Computed values

Q: What does DFT (r2SCAN) give for intermetallic Ru7Co in Fm-3m, No. 225 (ε_biax = +0.8% in the (001) plane)?
A: The density is 11.97 g/cm^3, the average nearest-neighbor distance is 2.652 angstrom, the minimum distance from Ru to its nearest neighbors is 2.652 angstrom, the largest Ru–ligand distance in the first coordination shell is 2.672 angstrom and the perpendicular strain ε_⊥ along the (001) normal is -0.690 %.

Q: What does SevenNet-0 (machine-learned potential) give for Zn2HfGeO6 in R3?
A: The softest optical mode frequency at q = 0 (negative if unstable) is 59.99 cm⁻¹.

Task: estimate the DFT (PBEsol) result for palladium nickel fluoride (PdNiF6) in R-3, No. 148 (parallel spin configuration).
Answer: largest atomic spin magnetic moment 1.527 μ_B

Task: estimate the WC result for intermetallic BaLiBi in P63/mmc, No. 194.
Answer: second-order elastic constant C13 19.71 GPa, second-order elastic constant C33 40.45 GPa, second-order elastic constant C44 26.96 GPa, ν_H 0.191, isotropic aggregate V_P 3.203 km s⁻¹ and isotropic aggregate V_S 1.979 km s⁻¹

Q: What does PET-OMat-S (machine-learned potential) give for Ba2Ca2LiZn in Amm2 (remark: without LO-TO splitting)?
A: The maximum zone-center phonon frequency (no LO-TO splitting) is 302 cm⁻¹.

Q: What does DFT (PBEsol) give for D022 VPt3?
A: The net magnetic moment μ is 0.1 μB per atom.
When VPt3 (I4/mmm) is measured, the saturation moment per atom is 0.025 μB (4.2 K, high-field magnetization to 150 kOe).

Q: What does hybrid DFT (HSE06) give for calcium indium antimonide (CaIn2Sb) in P4/mmm, No. 123 (using the CaIn2Bi cell parameters)?
A: The mean density of states in a window of roughly ±0.2 eV centred on E_F is 0.377 states/eV per atom.

Task: estimate the hybrid DFT (HSE06) result for Y3PdNiCuIn3 in P-6, No. 174.
Answer: calculated energy band gap 0.0 eV

Task: estimate the DFT (r2SCAN) result for intermetallic TaV3Cu2 in Pm, No. 6.
Answer: atomic volume 14 A^3/atom

Q: What does PET-OMat-S (machine-learned potential) give for intermetallic NiAgGa4 in P4/mmm, No. 123 (-1% uniaxial deformation along [001])?
A: The atomic volume is 18 A^3/atom.

Task: estimate the DFT (PBEsol) result for intermetallic Ti4IrAu in P4/mmm, No. 123.
Answer: heat of formation -0.5 eV per atom

Task: estimate the DFT (r2SCAN) result for magnesium manganese oxide (Mg3MnO4) in Cmmm, No. 65.
Answer: atomic volume 10 A^3/atom

Task: estimate the r²SCAN+rVV10 result for cobalt iodide (CoI3) in C2/m, No. 12 (+0.8% uniaxial deformation along [010]).
Answer: strain energy 0.315 meV per atom and uniaxial tensile stress (negative in compression) 0.449 GPa

Q: What does DFT (PBEsol) give for Mn2Ga5 in P4/mbm (-1.5% biaxial strain in the (001) plane)?
A: The atomic volume is 14 A^3/atom.
When unstrained Mn2Ga5 (P4/mbm) is measured, the volume is 15.19 Å³/atom (293 K, diffraction).

Q: What does PET-MAD-S 1.6 (machine-learned potential) give for BiSb in R3m?
A: The G_VRH is 20.13 GPa, the Hill Young's modulus E_H is 49.72 GPa, the second-order elastic constant C11 is 79.00 GPa, the second-order elastic constant C12 is 17.97 GPa, the second-order elastic constant C13 is 19.58 GPa and the second-order elastic constant C33 is 32.81 GPa.

Task: estimate the DFT-LDA result for Nb4TeS7 in P3m1, No. 156.
Answer: calculated energy band gap 0.0 eV

Q: What does rMS-RPBEl give for intermetallic Sr4Al5Cd in Amm2, No. 38?
A: The mean density of states in a window of roughly ±0.2 eV centred on E_F is 0.603 states/eV per atom.

Task: estimate the DFT (r2SCAN) result for intermetallic La4Pd3Rh in P-1, No. 2 (ε_biax = +2% in the (001) plane).
Answer: mean density of states in a window of roughly ±0.4 eV centred on E_F 0.685 states/eV per atom, strain energy 4.937 meV per atom and average in-plane normal stress (+ tensile, − compressive) 1.567 GPa

Q: What does r²SCANh+SOC give for HgS in P3m1?
A: The atomic volume is 26 A^3/atom.
In experiments on HgS (F-43m), the volume is 25.05 Å³/atom (diffraction).

Task: estimate the r²SCAN+rVV10 result for scandium manganese germanide (ScMnGe) in Pnma, No. 62 (remark: not the ground state; doubtful: it includes the strain energy of another functional's geometry).
Answer: energy relative to the P-62m phase 4.46 meV per atom

Q: What does DFT (r2SCAN) give for gallium aluminum phosphide (Ga2AlP3) in Cm, No. 8 (under an applied pressure of 4 GPa) (remark: doubtful)?
A: The average electron effective mass is 0.29 m_0.

Task: estimate the PBEsol+DMFT result for MnMo7 in P4/mmm (+1.6% biaxial strain in the (100) plane, other dimensions held).
Answer: highest long-lived on-site d-electron moment in the paramagnetic (PM) phase 1.815 μ_B, largest instantaneous d-shell moment m_inst 2.648 μ_B and effective mass enhancement 2.131

Task: estimate the r²SCAN+rVV10 result for W2VSnS8 in Imm2 (-1.5% biaxial strain in the (010) plane).
Answer: mean density of states in a window of roughly ±0.4 eV centred on E_F 0.206 states/eV per atom, spin polarisation in the vicinity of the Fermi level 33.01 % and largest atomic spin magnetic moment 1.252 μ_B

Task: estimate the hybrid DFT (HSE06) result for Ba3As2S8 in P-3m1 (+0.75% biaxial strain in the (0001) plane).
Answer: average electron effective mass 0.42 m_0